With an estimate of Ce³⁺'s light (r²SCAN+U ΔSCF and a learned potential's force constants, scaled to measurement), we obtain for cubic yttrium hydride oxide (space group F-43m) an est. Ce(III) 5d-to-4f transition energy in emission of 2.20 eV.
With an estimate of Ce³⁺'s light (r²SCAN+U ΔSCF and a learned potential's force constants, scaled to measurement), we obtain for strontium scandate (SrSc2O4) (space group Pnma) an est. Ce(III) 5d-to-4f transition energy in emission of 2.45 eV.
Calculations on Ba3Y2F12 (space group P4/mbm) with an estimate of Ce³⁺'s light (PBEsol ΔSCF and a learned potential's force constants, scaled to measurement) yield an est. Ce(III) 5d-to-4f transition energy in emission of 3.99 eV.
With an estimate of Ce³⁺'s light (PBEsol ΔSCF and a learned potential's force constants, scaled to measurement), we obtain for Li2CaMg4Al2N6 (space group P-1) an est. Ce(III) 5d-to-4f transition energy in emission of 1.78 eV.
Calculations on lanthanum borate (LaBO3) (space group C2/c) with an estimate of Ce³⁺'s light (PBEsol ΔSCF and a learned potential's force constants, scaled to measurement) yield an est. Ce(III) 5d-to-4f transition energy in emission of 3.46 eV.
Calculations on LiLaAlPN4 (space group I-4) with an estimate of Ce³⁺'s light (PBEsol ΔSCF and a learned potential's force constants, scaled to measurement) yield an est. Ce(III) 5d-to-4f transition energy in emission of 2.39 eV.
With an estimate of Ce³⁺'s light (PBEsol ΔSCF and a learned potential's force constants, scaled to measurement), we obtain for NaAcN2H2 (space group Cm) an est. Ce(III) 5d-to-4f transition energy in emission of 2.21 eV.
With an estimate of Ce³⁺'s light (r²SCAN+U ΔSCF and a learned potential's force constants, scaled to measurement), we obtain for Y2Be2SiO7 (space group P21) an est. Ce(III) 5d-to-4f transition energy in emission of 2.91 eV.
With an estimate of Ce³⁺'s light (r²SCAN+U ΔSCF and a learned potential's force constants, scaled to measurement), we obtain for LaYO3 (space group Ibca) an est. Ce(III) 5d-to-4f transition energy in emission of 1.82 eV.
With an estimate of Ce³⁺'s light (r²SCAN+U ΔSCF and a learned potential's force constants, scaled to measurement), we obtain for Ca10(CO3)(PO4)6 (space group P1) an est. Ce(III) 5d-to-4f transition energy in emission of 3.28 eV.
Calculations on Sr3GeO5 (space group P4/ncc) with an estimate of Ce³⁺'s light (r²SCAN+U ΔSCF and a learned potential's force constants, scaled to measurement) yield an est. Ce(III) 5d-to-4f transition energy in emission of 2.62 eV.
Calculations on BaInI3 (space group Pnma) with an estimate of Ce³⁺'s light (PBEsol ΔSCF and a learned potential's force constants, scaled to measurement) yield an est. Ce(III) 5d-to-4f transition energy in emission of 3.18 eV.